According to MACE-MPA-0 (machine-learned potential), CsCl-type IrAl has a V/N of 13.6 A^3/atom.
According to PBE, In4AlP4Sb [Cm] has a V/N of 26.9 A^3/atom.
At the SevenNet-l3i5 (machine-learned potential) level, TaSi3C4 [P3m1] shows a V/N of 11.3 A^3/atom.
According to PET-OMat-S+D3(BJ) (machine-learned potential), Sc2GaN3 [P-3m1] has a V/N of 10.7 A^3/atom.
According to PET-OMat-S (machine-learned potential), Mg3Cd2Be2ZnS8 [P2] has a V/N of 20.9 A^3/atom.
According to SCAN, ScIn3N4 [P-43m] has a V/N of 15.3 A^3/atom.
At the MACE-MPA-0 (machine-learned potential) level, Ni2MnGa [I4/mmm] shows a V/N of 12.2 A^3/atom.
At the PBEsol level, TaNbN2 [P-3m1] shows a V/N of 10.6 A^3/atom.
At the PBE level, CuPt-ordered InAs0.5Sb0.5 shows a V/N of 33.5 A^3/atom.
At the SevenNet-l3i5 (machine-learned potential) level, Cs2CdClF3 [Immm] shows a V/N of 26.4 A^3/atom.
As measured, SiO2 (P41212) has a volume of 14.36 Å³/atom (301 K, diffraction). According to rigid-ion Morse (force field), alpha-cristobalite silica [P41212] has a V/N of 13.3 A^3/atom.
According to PBE, Cu2NiO4 [Imma] has a V/N of 10.2 A^3/atom.